* Ge₂STe [Pmc2₁, #26], sheet, thickness of 4 layers: HSE06 calculated lowest direct band-gap energy E_dir 0.794 eV
* Na3TaS4 [I-42m], (100) surface, 6.2 Å film: HISS calculated lowest direct band-gap energy E_dir 4.026 eV
* CuSnBiSe₃ [P2₁/m, #11]: HSE06 calculated lowest direct band-gap energy E_dir 1.405 eV
* K₂PdS₂ [Immm, #71]: HSE06 calculated lowest direct band-gap energy E_dir 2.846 eV
* (110)-oriented ZnO surface [I4/m, #87], 11.6 Å thin film: HSE06 calculated lowest direct band-gap energy E_dir 3.035 eV; vs expt.: bulk ZnO (P63mc): band gap 3.37 eV (300 K)
* (010)-oriented Li₂PbO₃ surface [C2/c, #15], 4.6 Å thin film: HSE06 calculated lowest direct band-gap energy E_dir 2.820 eV
* MgZn2O3 [Pmn21], (010) surface, 9.6 Å film: LDA calculated lowest direct band-gap energy E_dir 1.382 eV; vs expt.: MgZn2O3 (alloy, P63mc): band gap 3.99 eV (film, optical transmission)
* IrP₂ [P2₁/c, #14]: HSE06 calculated lowest direct band-gap energy E_dir 2.165 eV
* Al₅As₂Sb₃ [Cm, #8]: rev-vdW-DF2 calculated lowest direct band-gap energy E_dir 1.301 eV
* Rb2PdF3Br [Amm2]: HISS calculated lowest direct band-gap energy E_dir 3.769 eV
* (010)-oriented orthorhombic BiVO₄ surface, 17.8 Å thin film: HSE06 calculated lowest direct band-gap energy E_dir 3.981 eV
* K₂HgTe₂ [C2/m, #12]: r²SCAN+D3(BJ)-ATM (remark: doubtful: it relaxed to a cell whose proportions differ from the given one's by over 8%) calculated lowest direct band-gap energy E_dir 2.115 eV
* Ca2ZrO4 [Pbam], (010) surface, 14.7 Å film: HSEsol calculated lowest direct band-gap energy E_dir 4.764 eV
* BaBi2O6 [P-31m]: N12-SX calculated lowest direct band-gap energy E_dir 3.000 eV; vs expt.: optical gap 1.93 eV (diffuse reflectance)
* BeZnS₂ [Cm, #8]: r²SCAN+D4 calculated lowest direct band-gap energy E_dir 3.832 eV
* (010)-oriented MgCdO₂ surface [Pmmn, #59], 9.0 Å thin film: HISS calculated lowest direct band-gap energy E_dir 3.847 eV
* (001)-oriented Sn₂GeSi surface [P2₁/m, #11], H-terminated 14.0 Å slab: HSE12s calculated lowest direct band-gap energy E_dir 0.975 eV
* (112̄0)-oriented Cd₂Hg₃S₂Te₃ surface [R3m, #160], 6.6 Å thin film: HSE06 calculated lowest direct band-gap energy E_dir 1.710 eV
* (112̄0)-oriented NaGeP surface [P6₃mc, #186], 9.0 Å thin film: HISS calculated lowest direct band-gap energy E_dir 1.064 eV
* (100)-oriented CaB₂C₂ surface [I4/mcm, #140], 10.7 Å thin film: HSE06 calculated lowest direct band-gap energy E_dir 2.262 eV
* Na2HgF4 [C2/m]: HSE06 calculated lowest direct band-gap energy E_dir 4.470 eV
* LaBiO₄ [C2/c, #15]: LDA calculated lowest direct band-gap energy E_dir 1.201 eV
* NaLiBe2As2 [P-3m1], (11-20) surface, 7.6 Å film: HSE06 calculated lowest direct band-gap energy E_dir 2.050 eV
* TlCl2Br [Cm], sheet, 1 layer: HSE06+D3 calculated lowest direct band-gap energy E_dir 3.309 eV